First-principles data

## PtNi$_{3}$Si$_{4}$ in Cmc2$_{1}$, orthorhombic, -1.6% uniaxial strain along [010]
DFT-PBE results
computed band gap: 0.00 eV

## Cs$_{2}$TlBiBr$_{6}$ in Fm$\bar{3}$m, cubic
HSE06@PBE results
computed band gap: 2.24 eV

## β-NaFeO2-type LiGaS$_{2}$
DFT-PBEsol results
computed band gap: 2.94 eV
observed: band gap = 3.93 eV (300 K, optical absorption)

## cubic CdF$_{2}$, at 12 GPa
GW (G0W0@PBE) results
computed band gap: 5.84 eV
observed: CdF2 (Fm-3m) at ambient pressure: band gap = 8.0 eV (approximate)

## O3-type NaCrO$_{2}$, on the lattice of NaGaO2
DFT-PBEsol results
computed band gap: 1.20 eV

## SnGe7Si4 in P3m1
DFT-HSE06 results
computed band gap: 0.16 eV

## Ti$_{2}$NbTa$_{2}$C$_{5}$ in R3m, rhombohedral, -1% uniaxial strain along [1-100]
DFT-PBEsol results
computed band gap: 0.00 eV

## Mo$_{6}$PbS$_{8}$ Chevrel phase
MS2 results
computed band gap: 0.00 eV

## YScAlN$_{3}$ in Cm, monoclinic
MS2 results
computed band gap: 0.70 eV

## LiNi$_{3}$Cu$_{3}$Sn in Amm2, orthorhombic, -2.4% biaxial strain in the (100) plane
MS2 results
computed band gap: 0.00 eV

## RuGa$_{3}$ in P4$_{2}$/mnm, tetragonal
r²SCANh results
computed band gap: 1.06 eV

## ordered W$_{0.5}$Mo$_{0.5}$Se$_{2}$ in P$\bar{6}$m2, hexagonal, +3% biaxial strain in the (0001) plane
PBE0 results
computed band gap: 1.70 eV
observed: W0.5Mo0.5Se2 (monolayer, P63/mmc): optical gap = 1.65 eV (monolayer, 12 K, photoluminescence)

## VWO$_{5}$ in I4mm, tetragonal, at 4.5 GPa
DFT-PBE results
computed band gap: 0.00 eV

## GeSSe in P1, triclinic
DFT-r2SCAN results
computed band gap: 1.77 eV

## ordered NiPtGe$_{0.5}$Si$_{1.5}$ in Pm, monoclinic, -1.6% uniaxial strain along [010]
DFT-r2SCAN results
computed band gap: 0.00 eV

## ordered ZnGeAs$_{0.5}$P$_{1.5}$ in C2, monoclinic, at 1.5 GPa
DFT-PBE results
computed band gap: 0.99 eV